Within GGA-PBEsol, ZrWCoSi2 (I-4m2) (+3% biaxial strain parallel to (001), zero out-of-plane strain) is found to have a magnetic moment of 0.22 μB/atom. Fe5BGe2 (I4/mcm) (in the Fe5BSi2 lattice) was studied in GGA-PBEsol, where its magnetic moment equals 1.01 μB/atom. fct FePt ([110], [001] shear strain component = +1.5%) was studied in r²SCAN+SOC, where its magnetic moment equals 1.76 μB/atom. When unstrained FePt (P4/mmm) is measured, the net moment is 1.7 μB/atom. Within PBEsol+SOC, TiFe2Al (P4/mmm) is found to have a magnetic moment of 0.17 μB/atom. When TiFe2Al (phase not stated) is measured, the saturation moment per atom is 0.0275 μB (4.2 K).